{"formula": "Ca2MgNi4Al3", "sg": "P-4m2", "case": "-0.8% uniaxial strain along [001]", "xc": "PET-OMAD-S (machine-learned potential)", "volume [Å³ per atom]": 16.9}
{"formula": "monocalcium aluminate", "sg": "P2₁/m", "xc": "AM05", "theoretical smallest direct gap [eV]": 5.191}
{"formula": "CdSnO₂", "sg": "Pmm2", "case": "4 GPa", "xc": "HISS", "electron effective mass [electron masses]": 0.30}
{"formula": "Ga₆BAs₇", "sg": "R3m", "xc": "GW (G0W0 from r²SCAN)", "theoretical band gap [eV]": 0.66}
{"formula": "Mg2GeO4", "sg": "I-42d", "case": "+3% biaxial strain in the (001) plane, other dimensions held", "xc": "PET-MAD-S 1.6 (machine-learned potential)", "energy relative to the unstrained cell [meV/atom]": 15.13, "mean in-plane stress, positive in tension [GPa]": 6.435}
{"formula": "Ni₃Ga", "sg": "Fm3̄m", "xc": "LAK", "volume [Å³ per atom]": 11.6}
{"formula": "Cu7S5SeTe", "sg": "R3m", "xc": "PET-OMat-S (machine-learned potential)", "formation energy [eV per atom]": -0.15}
{"formula": "ScRhInAl₄", "sg": "P4/mmm", "xc": "DFT-PBEsol", "formation energy [eV per atom]": -0.59}
{"formula": "plutonium(III) oxysulfide", "sg": "P3̄m1", "case": "+2.4% strain along the [0001] axis, no transverse cell relaxation", "xc": "DFT-HSE06", "largest spin moment on one atom [μB]": 4.959, "energy relative to the unstrained cell [meV/atom]": 5.264, "uniaxial stress, positive in tension [GPa]": 3.947}
{"formula": "Nb₂SbO₇F", "sg": "Cmmm", "case": "(001) in-plane biaxial strain of -1.5%", "xc": "DFT-HSE06", "lattice constant a [Å]": 6.326, "lattice constant b [Å]": 10.54, "lattice constant c [Å]": 3.810, "density [g/cm³]": 5.734, "mean distance to the nearest neighbour [Å]": 1.942, "shortest distance from F to its first shell of neighbours [Å]": 2.061}
{"formula": "ZrPdGe", "sg": "Pnma", "xc": "DFT-HSE06", "formation energy [eV per atom]": -1.08}
{"formula": "Cs₄Au₂AsP", "sg": "Amm2", "case": "-2.4% strain along the [100] axis, no transverse cell relaxation", "xc": "DFT-r2SCAN", "hole mass (harmonic mean over directions) [m_e]": 0.913, "energy relative to the unstrained cell [meV/atom]": 1.787, "uniaxial stress, positive in tension [GPa]": -0.612}
{"formula": "FeCoSi", "sg": "P63/mmc", "xc": "DFT-PBEsol", "remark": "without LO-TO splitting", "highest zone-center phonon [cm⁻¹]": 410}
{"formula": "In₆N₃P₂As", "sg": "Pmm2", "xc": "PBEsol+D3(BJ)", "density of states within about 0.4 eV of the Fermi level [states/eV per atom]": 0.207}
{"formula": "LiCa₂AgCl₆", "sg": "R3", "case": "(0001) in-plane biaxial strain of -1%", "xc": "DFT-HSE06", "theoretical smallest direct gap [eV]": 5.305, "energy relative to the unstrained cell [meV/atom]": 0.804, "mean in-plane stress, positive in tension [GPa]": -0.437}
{"formula": "Sr₈Ir₄CoPd₃", "sg": "R3m", "xc": "DFT-PBEsol", "magnetic moment [μB per atom]": 0.12}
{"formula": "InGa5B2As8", "sg": "R3m", "xc": "PET-OMat-S (machine-learned potential)", "formation energy [eV per atom]": -0.06}
{"formula": "PuCo₂", "sg": "Fd3̄m", "xc": "DFT (LDA)", "remark": "doubtful", "magnetic moment [μB per atom]": 1.17}
{"formula": "TiSnO4", "sg": "I-4m2", "xc": "AM05", "volume [Å³ per atom]": 12.7}
{"formula": "VGaS2", "sg": "R-3m", "xc": "mBEEF", "theoretical band gap [eV]": 0.00}
{"formula": "silicon", "sg": "I4/mmm", "observed": "Si (Fd-3m): volume = 20.02 Å³/atom (300 K, diffraction)", "xc": "rVV10", "volume [Å³ per atom]": 14.8}
{"formula": "C5H12O4", "sg": "I-4", "case": "at 4 GPa", "xc": "MS-B86bl", "hole mass (harmonic mean over directions) [m_e]": 2.394}
{"formula": "Nb₂VNi", "sg": "Ama2", "xc": "DFT-HSE06", "density of states within about 0.2 eV of the Fermi level [states/eV per atom]": 0.700}
{"formula": "ZnGa2SiO6", "sg": "P-6m2", "case": "at 4 GPa", "xc": "rev-vdW-DF2", "volume [Å³ per atom]": 10.3}
{"formula": "SeO2Cl2", "sg": "Fdd2", "case": "at 2 GPa", "xc": "HSE06+D3", "theoretical band gap [eV]": 4.19}
{"formula": "MgMnCu4Zn2", "sg": "P4/mmm", "xc": "vdW-DF2", "magnetic moment [μB per atom]": 0.00}
{"formula": "L12 FePd3", "sg": "Pm-3m", "case": "spins ferromagnetic", "observed": "FePd3 (Pm-3m): ordered moment = 3 μB (for Fe, neutron diffraction)", "xc": "DFT-r2SCAN", "density of states within about 0.4 eV of the Fermi level [states/eV per atom]": 0.737, "spin polarisation near the Fermi level [%]": -48.73, "largest spin moment on one atom [μB]": 3.507}
{"formula": "Li3Sc3Pd2PtSi3", "sg": "Imm2", "xc": "DFT (LDA)", "remark": "doubtful: it includes the strain energy of another functional's geometry", "formation energy [eV per atom]": -0.87}
{"formula": "MnCu₂B₄", "sg": "Immm", "xc": "DFT-PBEsol", "shear modulus (Hill average) [GPa]": 81.69, "Young's modulus (Hill average) [GPa]": 216.8, "Poisson's ratio (Hill average)": 0.327, "longitudinal speed of sound in a polycrystal [km/s]": 6.973, "transverse speed of sound in a polycrystal [km/s]": 3.537, "elastic Debye temperature [K]": 585.7}
{"formula": "NbRu₂Ni", "sg": "P4/mmm", "case": "ε_biax = -3.6% in the (100) plane, all other strains zero", "xc": "DFT (LDA)", "density of states within about 0.2 eV of the Fermi level [states/eV per atom]": 0.785, "mean Fermi velocity [10⁵ m/s]": 4.526}
{"formula": "magnesium phosphide", "sg": "C2/m", "observed": "Mg3P2 (Ia-3): band gap = 1.6 eV (approximate value)", "xc": "DFT-HSE06", "theoretical smallest direct gap [eV]": 2.536, "hole mass (harmonic mean over directions) [m_e]": 0.461}
{"formula": "beta-HgS", "sg": "F-43m", "case": "-2.4% uniaxial strain along [111]", "observed": "unstrained HgS (F-43m): volume = 25.05 Å³/atom (diffraction)", "xc": "DFT-PBEsol", "volume [Å³ per atom]": 25.3}